As measured, Co4B6O13 (I-43m) has a volume of 9.11 Å³/atom (diffraction).
Task: estimate the PBE+U result for Co4B6O13 (I-43m).
Answer: volume 9.3 Å^3/atom

Q: What does DFT (PBE) give for tetragonal Y2Ga2AlN5 (I-4m2)?
A: The volume is 14.1 Å^3/atom.

Task: estimate the LAK result for Cd2SSe (P3m1).
Answer: volume 28.4 Å^3/atom

Task: estimate the PET-MAD-S 1.6 (machine-learned potential) result for orthorhombic TiTaAl6 (Cmmm) (under biaxial strain of -1% in the (001) plane).
Answer: volume 15.3 Å^3/atom

Q: What does DFT (PBE) give for rhombohedral Li2TaNbO6 (R-3) (under biaxial strain of +1% in the (0001) plane)?
A: The volume is 11.0 Å^3/atom.

Q: What does PBE+D3 give for HgZnTe2 (P3m1)?
A: The volume is 31.5 Å^3/atom.

In experiments on LiTaO3 (R3c), the volume is 10.57 Å³/atom (293 K, diffraction).
Q: What does DFT (PBEsol) give for ferroelectric LiTaO3 (R3c)?
A: The volume is 10.5 Å^3/atom.

In experiments on HgTe (F-43m), the volume is 34.01 Å³/atom (diffraction).
Q: What does Stillinger-Weber (force field) give for hexagonal mercury(II) telluride (HgTe) (P6422)?
A: The volume is 31.3 Å^3/atom.

Q: What does rigid-ion Morse (force field) give for rhombohedral MgZn4O5 (R-3m)?
A: The volume is 9.1 Å^3/atom.

Task: estimate the MACE-MPA-0 (machine-learned potential) result for monoclinic Fe2MnNiB4 (Pm).
Answer: volume 7.8 Å^3/atom

Task: estimate the DFT (PBE) result for monoclinic cobalt monogermanide.
Answer: volume 13.6 Å^3/atom

Q: What does DFT (LDA) give for InAlN2 (P-6m2)?
A: The volume is 12.4 Å^3/atom.

Task: estimate the DFT (LDA) result for SiGe (Pmma).
Answer: volume 20.6 Å^3/atom

Q: What does PET-MAD-S 1.6 (machine-learned potential) give for tetragonal MgScS2I (I-4m2) (under biaxial strain of -0.75% in the (001) plane)?
A: The volume is 26.6 Å^3/atom.

Q: What does DFT (PBEsol) give for Y2MnCoPb2 (P-4m2)?
A: The volume is 22.2 Å^3/atom.

Q: What does PET-OMat-S (machine-learned potential) give for monoclinic ZrTi3Si4 (Pm) (under an applied pressure of 4 GPa)?
A: The volume is 15.3 Å^3/atom.

Q: What does rigid-ion Morse (force field) give for tetragonal Ba2ZrTiO6 (P4mm) (under biaxial strain of -3.6% in the (001) plane) (remark: doubtful)?
A: The volume is 13.2 Å^3/atom.

Experiment gives Ag3In (Pm-3m) a volume of 17.79 Å³/atom (diffraction).
Task: estimate the DFT (PBE) result for α′-Ag3In (Pm-3m).
Answer: volume 19.0 Å^3/atom

Task: estimate the PBE+D3(BJ) result for rhombohedral Bi2Sb2SeTe5 (R3m) (under biaxial strain of -2.25% in the (0001) plane).
Answer: volume 30.9 Å^3/atom

Task: estimate the DFT (PBE) result for tetragonal Fe2PtNi (I4/mmm).
Answer: volume 12.8 Å^3/atom

Task: estimate the DFT (r2SCAN) result for rhombohedral VWCN (R3m).
Answer: volume 9.8 Å^3/atom

Task: estimate the Tersoff (force field) result for rhombohedral GeSi9 (R3m) (-1.6% uniaxial deformation along [0001]).
Answer: volume 20.1 Å^3/atom

Task: estimate the DFT (PBEsol) result for orthorhombic Ba2LaCu2TlO7 (Pmm2) (+1% uniaxial deformation along [001]).
Answer: volume 14.6 Å^3/atom

When InNbO4 (P2/c) at ambient pressure is measured, the volume is 11.96 Å³/atom (diffraction).
Q: What does DFT (PBEsol) give for InNbO4 (P-4m2) (at 2 GPa)?
A: The volume is 11.0 Å^3/atom.

Task: estimate the DFT (PBE) result for Pd6Ge2Si (P-62c).
Answer: volume 15.1 Å^3/atom

Q: What does DFT (PBEsol) give for L12 Ni3Ge?
A: The volume is 11.0 Å^3/atom.

Task: estimate the PET-MAD-S 1.6 (machine-learned potential) result for monoclinic In4NPAs2 (Cm) (under biaxial strain of -1% in the (001) plane).
Answer: volume 23.7 Å^3/atom

Q: What does DFT (r2SCAN) give for cubic Mg3ZnO4 (Pm-3m)?
A: The volume is 9.4 Å^3/atom.

In the lab, unstrained NiO (Fm-3m) shows a volume of 9.12 Å³/atom (diffraction).
Q: What does DFT (PBE) give for NiO (Fm-3m) (+2% biaxial strain in the (001) plane) (remark: not the ground state)?
A: The volume is 9.5 Å^3/atom.

Task: estimate the DFT (PBE) result for trigonal ScAl3B2N6 (P3m1).
Answer: volume 9.7 Å^3/atom

Task: estimate the MACE-MPA-0 (machine-learned potential) result for rhombohedral CdMg4SeTe4 (R-3m).
Answer: volume 26.0 Å^3/atom

Q: What does DFT (PBE) give for tetragonal SnSi4C5 (I-4m2) (under an applied pressure of 10 GPa)?
A: The volume is 11.0 Å^3/atom.